HSE12s run on W3Rh2Pt in P4/mmm finished: density of states within about 0.2 eV of the Fermi level = 0.358 states/eV per atom
DFT-r2SCAN run on Hf4Ga2CN in P-3m1, on the lattice of Ti4Ga2CN finished: density of states within about 0.2 eV of the Fermi level = 0.300 states/eV per atom
SevenNet-0 (machine-learned potential) run on Zr3FeRh2 in P4/mmm (remark: doubtful: it relaxed to a cell whose proportions differ from the given one's by over 8%) finished: volume = 17 Å³ per atom
DFT-r2SCAN run on Li7P in Fm-3m finished: theoretical band gap = 0.0 eV
r²SCAN+rVV10 run on LaYO4 in P1, +4.5% biaxial strain in the (010) plane finished: energy relative to the unstrained cell = 31.20 meV/atom, mean in-plane stress, positive in tension = 7.393 GPa
r²SCAN+D3(BJ)-ATM run on NaLiGeF6 in P312 finished: lowest optical phonon at the zone centre (negative if imaginary) = 123.8 cm⁻¹, mean electronic relative permittivity = 1.925, long-wavelength refractive index (mean over directions) = 1.387, birefringence (extraordinary less ordinary index) = -0.022
DFT-HSE06 run on AuIn3Sb2Te2 in P-4m2, on the lattice of AgIn3Sb2Te2 finished: theoretical band gap = 0.0 eV
DFT-PBEsol run on ScBrI2 in P21/m finished: bulk modulus = 9 GPa
DFT-PBEsol run on Fe3MnCo2 in Cmmm (remark: doubtful) finished: volume = 10 Å³ per atom
rev-vdW-DF2 run on CsAlS2 in C2/c, +0.8% uniaxial strain along [010] finished: theoretical band gap = 3.3 eV
DFT-HSE06 run on CoIr3Sb4Te4 in R3, +1.2% biaxial strain in the (0001) plane (remark: without LO-TO splitting) finished: top optical phonon = 241 cm⁻¹
DFT-HSE06 run on BaCuBSe3 in C2/m, at 2 GPa finished: longest distance from Ba to its first shell of neighbours = 4.146 Å, change in volume = -6.865 %
PET-OMAD-S (machine-learned potential) run on Ti8Mo2NiPt in I4/mmm, -1.5% biaxial strain in the (100) plane finished: lowest optical phonon at the zone centre (negative if imaginary) = -40.35 cm⁻¹
DFT-HSE06 run on AgAlTe2 in P42/m finished: theoretical smallest direct gap = 3.199 eV [measured: AgAlTe2 (I-42d): band gap = 2.35 eV]
DFT-r2SCAN run on K2GaScO4 in P2/m finished: lattice constant a = 5.420 Å, lattice constant b = 3.131 Å, lattice constant c = 6.343 Å, density = 4.139 g/cm³, mean distance to the nearest neighbour = 2.226 Å, β of the conventional cell = 106.8 °
SOGGA run on RaIn2Br6 in R3 (remark: doubtful: it includes the strain energy of another functional's geometry) finished: energy of formation = -1.3 eV per atom
DFT-PBEsol run on Cd7S2Te5 in R3m finished: volume = 31 Å³ per atom
DFT-PBEsol run on LiYPtSi in F-43m finished: energy of formation = -0.9 eV per atom
SevenNet-0 (machine-learned potential) run on VFeCoGa in F-43m, -1.6% biaxial strain in the (001) plane finished: volume = 12 Å³ per atom
DFT-PBEsol run on Cu2HgCl2Br2 in C2 finished: bulk modulus = 17 GPa
rVV10 run on MoVS3Te in P3m1 finished: bulk modulus = 50 GPa
DFT-HSE06 run on MgZnO2 in P4/mmm finished: theoretical smallest direct gap = 4.537 eV [measured: MgZnO2 (alloy, P63mc): band gap = 4.5 eV (film)]
DFT (LDA) run on W3Se4Te2 in P-3m1 finished: volume = 21 Å³ per atom
r²SCAN+rVV10 run on Ni5SbTe2 in I4/mmm, at 4 GPa (remark: without LO-TO splitting) finished: top optical phonon = 277 cm⁻¹
AM05 run on stannite Cu2CdGeSe4 in I-42m, +0.8% uniaxial strain along [100] finished: energy relative to the unstrained cell = 0.172 meV/atom, uniaxial stress, positive in tension = 0.291 GPa
DFT-PBEsol run on ordered Ba0.5Ca0.5AuAs0.75P0.25 in Cm, at 1 GPa (remark: without LO-TO splitting) finished: top optical phonon = 276 cm⁻¹
DFT-PBEsol run on SrSn2S3 in C2/m (remark: doubtful: the cells may differ in a second way, such as a distortion that only some of them made, so their differences needn't come from the stated change) finished: mean electronic relative permittivity = 15.56
SCAN0 run on MoW3O12 in Pm, -0.8% biaxial strain in the (001) plane finished: theoretical smallest direct gap = 3.708 eV
mBEEF run on MgCd2Zn3Te6 in P3m1 finished: hole mass (harmonic mean over directions) = 0.332 m_e
DFT-HSE06 run on BaLaCu4 in P6/mmm finished: energy of formation = -0.1 eV per atom
DFT-r2SCAN run on NaMgAsO4 in I-4, at 5 GPa finished: theoretical band gap = 4.9 eV
DFT-HSE06 run on Ag2Au2SnPbO4 in C2, +1% biaxial strain in the (001) plane, other dimensions held finished: theoretical smallest direct gap = 1.902 eV